{"formula": "NiAg8", "sg": "I4/mmm", "xc": "EAM (force field)", "lowest optical-branch frequency at the BZ center (negative for an imaginary mode) [cm-1]": 85.40}
{"formula": "LuCo2BGe", "sg": "I4mm", "case": "on the lattice of LaCo2BGe", "xc": "r²SCAN", "phonon resistivity ρph perpendicular to c at T = 300 K [μΩ cm]": 49.66, "phonon-limited resistivity along the c axis at 300 K [μΩ cm]": 27.08, "λep": 0.430, "mean free path of electrons at 300 K [nm]": 4.050}
{"formula": "WZ InP", "xc": "r2SCAN0", "calculated smallest direct gap [eV]": 2.331, "experiment": "InP (P63mc): band gap 1.42 eV (nanostructure, 300 K, photoluminescence)"}
{"formula": "PdSbAs", "sg": "Pmn21", "case": "+1.6% biaxial strain in the (001) plane", "xc": "SevenNet-0 (machine-learned potential)", "remark": "doubtful: it relaxed to a cell whose proportions differ from the given one's by over 8%; without LO-TO splitting", "top zone-centre optical mode [cm-1]": 183}